When orthorhombic Ga1 O1 P1 Zn1 [Pmc2_1, #26] is calculated with revTPSS (remark: doubtful: it includes the strain energy of another functional's geometry), the formation energy per atom is -0.72 eV/atom. We ran LDA on tetragonal Mn1 Zr4 [I4/m, #87] (remark: doubtful: it includes the strain energy of another functional's geometry) and found that its formation energy per atom is 0.01 eV/atom. We ran SCAN+rVV10 on monoclinic Au1 F1 S1 [C2/m, #12] (remark: doubtful: it includes the strain energy of another functional's geometry) and found that its formation energy per atom is -0.50 eV/atom. When tetragonal ordered ScPtPdZn0.5Cd0.5 [P-4m2, #115] (superlattice period 2 + 2) is calculated with r²SCAN, the formation energy per atom is -0.90 eV/atom. When Li2TaNbFe2Sn2 [Pmn21] (2 + 2 superlattice) is calculated with LDA (remark: doubtful: it includes the strain energy of another functional's geometry), the formation energy per atom is -0.32 eV/atom. We ran r2SCAN+D3(BJ) on a sheet of SrH2S2 and found that its formation energy per atom is -1.07 eV/atom. We ran GGA-PBEsol on orthorhombic Co1 Pt4 Rh1 [Cmmm, #65] (superlattice period 1 + 1) and found that its formation energy per atom is -0.05 eV/atom. We ran HSE06 on tetragonal Ca1 La1 Se2 [P4/mmm, #123] and found that its formation energy per atom is -2.16 eV/atom. We ran r²SCAN on orthorhombic ordered Cd0.5Hg0.5Ru2P [Amm2, #38] (superlattice period 1 + 1) and found that its formation energy per atom is -0.26 eV/atom. When orthorhombic ordered TiPdSi0.5Ge0.5 [Pmc2_1, #26] (superlattice period 4 + 4) is calculated with PET-OMat-S (machine-learned potential), the formation energy per atom is -0.77 eV/atom. We ran GGA-PBEsol on hexagonal C2 Ge1 P1 Ti4 [P-6m2, #187] and found that its formation energy per atom is -1.00 eV/atom. We ran r²SCAN on VRu3 [Pm-3m] and found that its formation energy per atom is -0.09 eV/atom. We ran GGA-PBEsol on hexagonal Al1 O1 Ti2 [P6_3/mmc, #194] and found that its formation energy per atom is -1.56 eV/atom. We ran r²SCAN on orthorhombic B1 C1 Ru2 Y4 Zn2 [Pmma, #51] (superlattice period 2 + 2) and found that its formation energy per atom is -0.42 eV/atom. When orthorhombic ditungsten carbide [Pbcn, #60] is calculated with HSE06 (remark: doubtful: it includes the strain energy of another functional's geometry), the formation energy per atom is -0.02 eV/atom. As measured, W2C (P-3m1) has a formation enthalpy of -0.0912 eV/atom (298 K). We ran MACE-MPA-0 (machine-learned potential) on rhombohedral Er2 Ga1 Ir3 [R-3m, #166] and found that its formation energy per atom is -0.87 eV/atom. We ran r²SCAN on tetragonal Al1 Cu1 Pd2 [P4/mmm, #123] (superlattice period 1 + 1) and found that its formation energy per atom is -0.63 eV/atom. We ran r2SCAN+D3(BJ)-ATM on Cu3Ag3Sn2 [Pmm2] (1 + 1 superlattice) (remark: doubtful: it includes the strain energy of another functional's geometry) and found that its formation energy per atom is 0.10 eV/atom. We ran RPA@r2SCAN on NbVC2 [P4/mmm] (1 + 1 superlattice) and found that its formation energy per atom is -0.51 eV/atom. When LiNbO3-type magnesium titanate is calculated with RPA@r2SCAN, the formation energy per atom is -3.17 eV/atom. Measurements on MgTiO3 (R-3) find a formation enthalpy of -1570 kJ/mol (298 K, Kubaschewski's thermochemical tables). When Ag2Au2SnGeO4 [C2] (1 + 1 superlattice) is calculated with SevenNet-l3i5 (machine-learned potential), the formation energy per atom is -0.53 eV/atom. We ran GGA-PBEsol on fergusonite yttrium niobate and found that its formation energy per atom is -3.30 eV/atom. We ran GGA-PBEsol on rhombohedral magnesium germanium phosphide [R3m, #160] and found that its formation energy per atom is -0.15 eV/atom. When cubic Ga1 Hf1 Ni1 Pd1 [F-43m, #216] is calculated with r²SCAN, the formation energy per atom is -0.63 eV/atom. We ran GGA-PBEsol on trigonal Cr1 N1 V1 [P31m, #157] (superlattice period 1 + 1) and found that its formation energy per atom is -0.82 eV/atom. We ran WC on tetragonal Ge1 Ti1 Zr1 [P4/nmm, #129] (remark: doubtful: it includes the strain energy of another functional's geometry) and found that its formation energy per atom is -0.81 eV/atom. When trigonal ordered Hf0.5Zr0.5NiAuAl [P-3m1, #164] (superlattice period 2 + 2) is calculated with GGA-PBEsol, the formation energy per atom is -0.63 eV/atom. We ran GGA-PBEsol on monoclinic Ag2 As1 P1 Se2 [P2_1/m, #11] (superlattice period 1 + 1) and found that its formation energy per atom is -0.02 eV/atom. When tetragonal Al2 Au2 Ba1 [P4/nmm, #129] is calculated with MACE-MPA-0 (machine-learned potential), the formation energy per atom is -0.60 eV/atom. When HfTi2N [Cmc21] is calculated with BEEF-vdW, the formation energy per atom is -0.88 eV/atom. When orthorhombic Ag1 Br2 Cu2 I2 [Cmm2, #35] (superlattice period 1 + 1) is calculated with r²SCAN, the formation energy per atom is -0.45 eV/atom. When monoclinic Bi1 La1 Li1 Na1 Se4 [Pm, #6] (superlattice period 2 + 2) is calculated with r2SCAN+D4 (remark: doubtful: it includes the strain energy of another functional's geometry), the formation energy per atom is -1.42 eV/atom.